| Formula | Symmetry | Case | measured | Method | Remark | Result |
|---|---|---|---|---|---|---|
| ReMo₂WS₈ | #25 | +1% uniaxial strain along [100] | - | PBE+D3(BJ) | - | density of states within about 0.4 eV of the Fermi energy 0.244 states/eV per atom |
| Pt₂GeSi | #26 | +2% biaxial strain in the (001) plane | - | DFT (LDA) | - | density of states within about 0.2 eV of the Fermi energy 0.287 states/eV per atom |
| LiNiLa₂Sb₄ | #115 | - | - | DFT-PBEsol | - | mean atomic volume 24.0 Å3/atom |
| Cu4CoNiSn2 | Amm2 | - | - | DFT-PBEsol | - | density of states within about 0.2 eV of the Fermi energy 0.580 states/eV per atom |
| Ni₉MnFe₂ | #65 | - | - | MACE-MPA-0 (machine-learned potential) | - | mean atomic volume 11.2 Å3/atom |
| L10 NiFe | P4/mmm | +1.5% uniaxial strain along [100] | unstrained NiFe (P4/mmm): volume 11.49 Å³/atom (diffraction) | DFT-PBEsol | - | mean atomic volume 10.8 Å3/atom |
| SiO₂ | #5 | +2% biaxial strain in the (001) plane | - | CHGNet 0.3.0+D3(BJ) (machine-learned potential) | - | strain energy 4.204 meV atom⁻¹; average in-plane stress (σ_xx + σ_yy)/2 (tensile > 0) 2.015 GPa |
| Zn5STe4 | R3m | - | - | PET-OMat-S (machine-learned potential) | - | Hill shear modulus 21.40 GPa; Young's modulus E in the Hill approximation 55.34 GPa; C11 76.93 GPa; C12 31.26 GPa; C13 23.81 GPa; C33 89.57 GPa |
| MoS₂ | - | isolated sheet | - | DFT-PBEsol | - | calculated smallest valence-to-conduction band gap at the same k-point 1.815 eV |
| Bi₂SnSe₂S | #44 | -0.5% uniaxial strain along [010] | - | DFT-PBE | - | mean atomic volume 27.4 Å3/atom |
| Cu₂Te | #141 | - | Cu2Te (phase not stated): formation enthalpy -10 kcal/mol (298 K) | PET-OMAD-S (machine-learned potential) | - | E_form 0.24 eV per atom |
| NiNaF3 | Pm-3m | on the lattice of NiHgF3 | - | DFT-HSE06 | doubtful: the step to a band edge, which was taken from another method's bands, may not hold here | calculated E_gap 5.27 eV |
| WTaC₂ | #166 | - | - | vdW-DF-C09 | - | density of states within about 0.2 eV of the Fermi energy 0.370 states/eV per atom; average v_F 7.517 10⁵ m/s |
| Al₉Ir₃Eu₂ | #63 | - | - | PBE+U | - | largest local spin magnetic moment μ_spin 6.690 μ_B |
| AuIn | P4/mmm | started as P4/mmm | AuIn (phase not stated): formation enthalpy -10.8 kcal/mol (298.15 K) | PET-OMat-S (machine-learned potential) | - | E_form -0.13 eV per atom |
| rock-salt HfC | - | -2% biaxial strain in the (001) plane | - | PET-OMat-S (machine-learned potential) | - | mean atomic volume 12.1 Å3/atom |